Simulation summary

When hexagonal TiB2 is calculated with DFT-r2SCAN, the volume is 8.5 Å³/atom. Experimentally, TiB2 (P6/mmm) has a volume of 8.59 Å³/atom (diffraction).
When zinc-blende ZnS is calculated with DFT-PBEsol, the volume is 19.2 Å³/atom. Experimentally, it has a volume of 20.51 Å³/atom (diffraction).
We ran MACE-MPA-0 (machine-learned potential) on AgMn4O8 (R-3m, no. 166) (+2.4% uniaxial strain along [11-20]) and found that its volume is 13.7 Å³/atom.
We ran DFT-r2SCAN on RuIrO4 (P21/c) (-1.5% biaxial strain in the (001) plane) and found that its volume is 9.5 Å³/atom.
We ran DFT-PBEsol on Mn3Fe5 (Cmm2, no. 35) and found that its volume is 10.7 Å³/atom.
When K2SrGeI6 (P4/mmm, no. 123) (at 1.5 GPa) is calculated with PET-OMat-S (machine-learned potential), the volume is 44.4 Å³/atom.
When HfMo2N3 (Cm, no. 8) is calculated with DFT-PBEsol, the volume is 10.4 Å³/atom.
We ran PET-OMat-S (machine-learned potential) on Ca2SbCl (P3m1, no. 156) and found that its volume is 34.8 Å³/atom.
We ran DFT-PBEsol on TaNbV2N4 (Pmm2, no. 25) (+3% biaxial strain in the (001) plane) and found that its volume is 10.0 Å³/atom.
We ran DFT-PBE on LaMn2Os2B4 (P42, no. 77) and found that its volume is 12.1 Å³/atom.
When Pb2HfSnO6 (I4mm, no. 107) (at 6 GPa) is calculated with DFT-PBEsol, the volume is 13.4 Å³/atom.
When MnTe (P63/mmc, no. 194) (+2% biaxial strain in the (11-20) plane) is calculated with MACE-MPA-0 (machine-learned potential), the volume is 24.5 Å³/atom. When unstrained MnTe (Fm-3m) is measured, the volume is 26.73 Å³/atom (diffraction).
When Ag2CuAl2 (Immm, no. 71) (-1% biaxial strain in the (001) plane) is calculated with EAM (force field) (remark: doubtful: it relaxed to a cell whose proportions differ from the given one's by over 8%), the volume is 15.8 Å³/atom.
We ran DFT-PBE on CSi3 (R3m, no. 160) and found that its volume is 14.9 Å³/atom.
When cubic PbZrO3 (Pm-3m) is calculated with DFT-r2SCAN, the volume is 14.4 Å³/atom. In experiments on PbZrO3 (Pbam), the volume is 14.27 Å³/atom (100 K, diffraction).
We ran DFT-PBE on In2GaPSb2 (P3m1, no. 156) and found that its volume is 31.2 Å³/atom.